When SnSi₅ in P3m1 is calculated with DFT (LDA), the average volume per atom is 21.8 Å³ per atom. We ran DFT-PBEsol on rhombohedral LaAlO3 in R-3c (+2% biaxial strain in the (11-20) plane) and found that its average volume per atom is 11.1 Å³ per atom. As measured, unstrained LaAlO3 (R-3c) has a volume of 11.05 Å³/atom (diffraction). When SrSeS in Cc is calculated with PBE+D3(BJ), the average volume per atom is 26.9 Å³ per atom. We ran GFN1-xTB (tight binding) on Ge₂Si in I4̄m2 (+2% (001) biaxial strain) and found that its average volume per atom is 24.0 Å³ per atom. When Ti in Fm-3m (-3% biaxial strain in the (110) plane) is calculated with DFT-PBE, the average volume per atom is 16.8 Å³ per atom. Experimentally, unstrained Ti (P63/mmc) has a volume of 17.66 Å³/atom (diffraction). We ran DFT-PBE on Fe₅Ni in R3̄m (+0.8% (112̄0) biaxial strain) and found that its average volume per atom is 13.8 Å³ per atom. When L12 Pd₃Sn in Pm3̄m (-0.5% uniaxial deformation along [111]) is calculated with rev-vdW-DF2, the average volume per atom is 16.1 Å³ per atom. Measurements on unstrained Pd3Sn (Pm-3m) find a volume of 15.71 Å³/atom (diffraction). We ran PET-OMat-S (machine-learned potential) on NbV3O8 in Immm and found that its average volume per atom is 10.9 Å³ per atom. We ran PET-OMat-S (machine-learned potential) on Ag₂Cu₃Al₃ in C2/m and found that its average volume per atom is 14.7 Å³ per atom. We ran PET-OMAD-S (machine-learned potential) on zincblende CdSe in F4̄3m (at a pressure of 4 GPa) and found that its average volume per atom is 26.3 Å³ per atom. Experimentally, CdSe (P63mc) at ambient pressure has a volume of 28.05 Å³/atom (diffraction). When CuZr in Pm-3m (+0.8% uniaxial strain along [110]) is calculated with DFT-PBE, the average volume per atom is 17.5 Å³ per atom. We ran DFT-PBEsol on LaFe₂Ge₂ in I4/mmm and found that its average volume per atom is 16.7 Å³ per atom. We ran EAM (force field) on Ta₂Mo₃Co₃ in Amm2 (at a pressure of 9 GPa) and found that its average volume per atom is 13.9 Å³ per atom. When Nb3Co3Cu2Al4 in C222 is calculated with DFT-PBEsol, the average volume per atom is 13.9 Å³ per atom. When CrTiZrN₃ in Imm2 (-0.5% (001) biaxial strain) is calculated with MACE-MPA-0 (machine-learned potential), the average volume per atom is 10.1 Å³ per atom. When SnSi₄C₃Ge₂ in R3m (at a pressure of 4.5 GPa) is calculated with DFT-PBE, the average volume per atom is 15.1 Å³ per atom. When CoZn₅O₆ in P3m1 is calculated with DFT-PBEsol, the average volume per atom is 11.8 Å³ per atom. We ran DFT-PBEsol on MnWO₄ in P2/c (FM) and found that its average volume per atom is 11.2 Å³ per atom. As measured, MnWO4 (P2/c) has a volume of 11.50 Å³/atom (diffraction). We ran DFT-PBEsol on Hf₄TiCN₄ in R3m and found that its average volume per atom is 11.1 Å³ per atom. We ran PBEsol+D3(BJ) on KLuS2 in R-3m (-1.5% biaxial strain in the (10-10) plane) and found that its average volume per atom is 22.4 Å³ per atom. When unstrained KLuS2 (R-3m) is measured, the volume is 24.61 Å³/atom (301 K, diffraction). We ran DFT-PBEsol on La₂FeAlO₆ in P4/mmm (at a pressure of 10 GPa) and found that its average volume per atom is 10.4 Å³ per atom. When Ba₂La₂MnO₆ in I4/mmm (-1.5% uniaxial deformation along [110]) is calculated with MACE-MPA-0 (machine-learned potential), the average volume per atom is 17.5 Å³ per atom. We ran PET-OMat-S (machine-learned potential) on Ga₃Al₃P₅Sb in P3m1 and found that its average volume per atom is 22.2 Å³ per atom. When Ni is calculated with DFT-PBE, the average volume per atom is 10.9 Å³ per atom. In the lab, Ni (Fm-3m) shows a volume of 10.94 Å³/atom (diffraction).